{"formula": "BaGe4In2Ir4", "sg": "I-42m", "xc": "r2SCAN shifted to the HSE06 gap", "calculated absorption edge offset above Eg [eV]": 0.33, "threshold energy for direct absorption of 10 per micrometer [eV]": 1.23, "α_dir(589 nm) [per μm]": 23, "η_max of an ideal 0.5 μm thick solar cell (direct transitions only) [%]": 14.7}
{"formula": "Cu2GaTi3", "sg": "P4/mmm", "xc": "r2SCAN", "titanium 3d density of states at the Fermi energy per eV per titanium atom": 0.89, "copper 3d density of states at the Fermi energy per eV per copper atom": 0.13, "gallium 4s density of states at the Fermi energy per eV per gallium atom": 0.015, "gallium 4p density of states at the Fermi energy per eV per gallium atom": 0.12}
{"formula": "CaCuGe3", "sg": "C2/m", "xc": "r2SCAN", "imaginary dielectric function ε2 (interband only) at 0.5 eV": 62, "imaginary dielectric function ε2 (interband only) at 0.75 eV": 39, "imaginary dielectric function ε2 (interband only) at 1 eV": 32, "imaginary dielectric function ε2 (interband only) at 1.25 eV": 26, "imaginary dielectric function ε2 (interband only) at 1.5 eV": 21, "imaginary dielectric function ε2 (interband only) at 2 eV": 21}
{"formula": "Li3N-type NNa3", "xc": "r2SCAN", "volume per atom [Å^3/atom]": 20, "experimental value": "NNa3 (Pm-3m): volume = 26.37 Å³/atom (293 K, diffraction)"}
{"formula": "As3Ge3Y10", "sg": "P-62m", "xc": "r2SCAN", "volume-normalized absorption cross section of a small nanosphere in water (400–700 nm) [μm²/μm³]": 15, "volume-normalized absorption cross section of a small nanosphere in water (700–1350 nm) [μm²/μm³]": 6.4}
{"formula": "K2In2RuO6", "sg": "C2/m", "xc": "r2SCAN", "Ru 4d orbital occupancy per atom": 5.8, "occupied Ru 4d band center relative to the valence band maximum [eV]": -3.56, "O 2p orbital occupancy per atom": 5.0, "occupied O 2p band center relative to the valence band maximum [eV]": -3.68}
{"formula": "vacancy-ordered double perovskite Cl6K2Ti", "xc": "r2SCAN+rVV10", "shear elastic modulus [GPa]": 10.7, "Young's modulus (Y) [GPa]": 27.4, "Poisson's ratio ν": 0.28, "density ρ [g/cm^3]": 2.48, "bulk modulus under hydrostatic loading [GPa]": 20.8, "elastic anisotropy index Aᵁ": 0.67, "experimental value": "density = 2.4 g/cm³ (298 K)"}
{"formula": "CuZn2", "sg": "Cmcm", "xc": "r2SCAN", "electric field gradient Vzz at Cu [×10²¹ V/m²]": 0.46, "EFG asymmetry parameter η at the Cu site": 0.79, "abs(CQ) for Cu [MHz]": 2.45, "highest NQR transition frequency for Cu [MHz]": 1.35, "electric field gradient Vzz at Zn [×10²¹ V/m²]": -0.49, "EFG asymmetry parameter η at the Zn site": 0.70}
{"formula": "CaCrO12P3Ti", "sg": "R3c", "xc": "r2SCAN+U", "shear elastic modulus [GPa]": 66.4, "Young's modulus (Y) [GPa]": 172, "Poisson's ratio ν": 0.30, "density ρ [g/cm^3]": 3.09, "bulk modulus under hydrostatic loading [GPa]": 140, "elastic anisotropy index Aᵁ": 0.05}
{"formula": "F6IrK", "sg": "R-3", "xc": "r2SCAN", "nearest-neighbour bond length d(Ir–F) [Å]": 1.89, "nearest-neighbour bond length d(K–F) [Å]": 2.84}
{"formula": "Cr2H6KO14Sc3", "sg": "R-3m", "xc": "r2SCAN", "nearest-neighbour bond length d(O–H) [Å]": 0.97, "nearest-neighbour bond length d(Cr–O) [Å]": 1.62, "nearest-neighbour bond length d(Sc–O) [Å]": 2.09, "nearest-neighbour bond length d(K–O) [Å]": 2.93}
{"formula": "CoO8Re2", "sg": "P-3m1", "xc": "r2SCAN+U+rVV10", "abs(CQ) for Re [MHz]": 154, "highest NQR transition frequency for Re [MHz]": 46.1}
{"formula": "Rb", "sg": "Im-3m", "xc": "r2SCAN", "ΔHf [eV/atom]": 0.0}
{"formula": "C10H15As5Cu2FeI2", "sg": "P-1", "xc": "r2SCAN+rVV10", "calculated minimum direct band gap [eV]": 1.76, "bandgap calculated with spin–orbit coupling (SOC) [eV]": 1.70}
{"formula": "O16Sn7Ti", "sg": "Immm", "case": "119Sn Mössbauer spectrum", "xc": "r2SCAN", "mean isomer shift δ with respect to CaSnO3 or SnO2 [mm/s]": 0.04}
{"formula": "Ni4YZn8", "sg": "I4/mmm", "xc": "r2SCAN", "stiffness matrix element C11 [GPa]": 244, "stiffness matrix element C12 [GPa]": 64.0, "stiffness matrix element C13 [GPa]": 71.9, "stiffness matrix element C33 [GPa]": 229, "stiffness matrix element C44 [GPa]": 46.4, "stiffness matrix element C66 [GPa]": 26.2}
{"formula": "AgAl5Se8", "sg": "C2", "xc": "r2SCAN shifted to the HSE06 gap", "refractive index at 589 nm at 31° to the c axis": 2.51, "index of refraction at 589 nm along a principal axis tilted 31° from a": 2.52, "real part of the refractive index for E ∥ b at 589 nm": 2.53}
{"formula": "BiGaNb2Rh2", "sg": "I-42d", "xc": "r2SCAN", "m* of holes parallel to the (001) plane [mₑ]": 0.52, "hole effective mass along c [mₑ]": 1.9}
{"formula": "La3S4Y", "sg": "Cmmm", "xc": "r2SCAN", "imaginary dielectric function ε2 (interband only) at 0.5 eV": 18, "imaginary dielectric function ε2 (interband only) at 0.75 eV": 6.6, "imaginary dielectric function ε2 (interband only) at 1 eV": 3.5, "imaginary dielectric function ε2 (interband only) at 1.25 eV": 2.2, "imaginary dielectric function ε2 (interband only) at 1.5 eV": 1.8, "imaginary dielectric function ε2 (interband only) at 2 eV": 1.9}
{"formula": "CRu3Zr", "sg": "Pm-3m", "xc": "HSE06", "calculated bandgap [eV]": 0.0}
{"formula": "CrS6V2", "sg": "P2/c", "xc": "r2SCAN+rVV10", "net magnetic moment μ [μ_B/atom]": 0.0}
{"formula": "Ag2Na2S4Ti", "sg": "I-42m", "xc": "r2SCAN+rVV10", "remark": "elastically unstable", "density ρ [g/cm^3]": 3.34}
{"formula": "Pd3Te8", "sg": "R-3", "xc": "r2SCAN+rVV10", "Pd 4d orbital occupancy per atom": 9.2, "normalized first moment of the occupied Pd 4d projected density of states about EF [eV]": -3.66, "Te 5s orbital occupancy per atom": 1.9, "normalized first moment of the occupied Te 5s projected density of states about EF [eV]": -11.77, "Te 5p orbital occupancy per atom": 4.1, "normalized first moment of the occupied Te 5p projected density of states about EF [eV]": -3.65}
{"formula": "K2Na2P4O12·2H2O", "sg": "P-1", "xc": "r2SCAN", "B/G": 1.92, "speed of longitudinal sound waves [km s⁻¹]": 4.45, "vt [km s⁻¹]": 2.47, "mean sound speed [km s⁻¹]": 2.75, "Debye temperature [K]": 349, "minimum lattice thermal conductivity κ_min [W m-1 K-1]": 0.95}